r²SCAN+D3(BJ)-ATM run on Hf2NbSe2Te4 (P3m1), +0.5% uniaxial strain along [11-20] finished: volume per atom = 27.9 Å^3/atom
optPBE-vdW run on zinc-blende BeS (F-43m), under biaxial strain of -1.5% in the (111) plane, other dimensions fixed finished: strain energy = 5.202 meV atom⁻¹, average in-plane stress (tensile positive) = -3.828 GPa
DFT-HSE06 run on Rb2BaPtO4 (I-4m2), on the lattice of K2BaPtO4 (remark: without LO-TO splitting) finished: ω_max(Γ) = 777 1/cm
HSE06+D3(BJ) run on As2Se3 (C2/m), uniaxial strain ∥ [100]: +3% finished: theoretical energy gap = 1.09 eV [experimental value: unstrained As2Se3 (amorphous): optical gap = 1.75 eV (approximate)]
optB88-vdW run on ZrCuSi2 (P4/nmm) finished: volume per atom = 15.8 Å^3/atom
r²SCAN+D3(BJ) run on Ti4Nb4SeS3 (I4mm) finished: formation energy from the elements = -1.03 eV atom⁻¹
DFT-r2SCAN run on Ti2FeIr2PdAl2 (P-4m2), -1% biaxial strain in the (001) plane finished: magnetic moment per atom = 0.10 μB/atom
EAM (force field) run on Pt2Ag3 (R-3m) finished: volume per atom = 15.6 Å^3/atom
DFT-HSE06 run on Mo2Sn3Ge (Fmm2) finished: volume per atom = 19.5 Å^3/atom
DFT-r2SCAN run on ZrRhPdCu (Pmmm), same cell size and shape as ZrRhPdAu finished: N(E) within ~0.2 eV of E_F = 0.293 states/eV per atom, ⟨v_F⟩ = 3.106 10⁵ m/s
DFT-PBEsol run on NiAgCu2 (I-4m2) finished: volume per atom = 12.4 Å^3/atom
DFT-PBEsol run on stannite Cu2ZnSiS4 (I-42m) (remark: without LO-TO splitting) finished: ω_max(Γ) = 496 1/cm
rVV10 run on C3S2 (Cmce), under 2 GPa pressure finished: min. optical phonon freq. at Γ (imag. as negative) = 40.09 1/cm
r²SCAN-L run on MgScCu3Ag (R3m) finished: volume per atom = 15.7 Å^3/atom
DFT (LDA) run on MgYNO (P4/mmm) finished: min. optical phonon freq. at Γ (imag. as negative) = 77.86 1/cm
AM05 run on Cs2Li2SeTe (P4mm) finished: m_h* (harmonic average over directions) = 0.837 m₀
DFT-PBEsol run on LiAgGa2Te4 (I-4), +3.6% strain along [110], no Poisson relaxation finished: min. optical phonon freq. at Γ (imag. as negative) = 37.30 1/cm
BEEF-vdW run on Ge2Y2S5 (P-3m1) finished: electron band mass = 0.37 m₀
MACE-MPA-0 (machine-learned potential) run on NbHf2SiC4 (P3m1) finished: volume per atom = 14.4 Å^3/atom
DFT-PBEsol run on AlScN2 (C2/m) finished: volume per atom = 9.8 Å^3/atom
DFT-r2SCAN run on Co3GeAl2 (P4/mmm) finished: min. optical phonon freq. at Γ (imag. as negative) = 126.8 1/cm
DFT-HSE06 run on Ga5Sn (Cmmm) (remark: doubtful: it relaxed to a cell whose proportions differ from the given one's by over 8%) finished: volume per atom = 20.1 Å^3/atom
DFT-PBEsol run on HfV2B6 (P6/mmm) (remark: without LO-TO splitting) finished: ω_max(Γ) = 993 1/cm
DFT-HSE06 run on rhombohedral BN, under biaxial strain of +2% in the (0001) plane, other dimensions fixed finished: theoretical energy gap = 5.24 eV [experimental value: unstrained BN (3-layer polytype, R3m): optical gap = 5.95 eV (8 K, micro-photoluminescence)]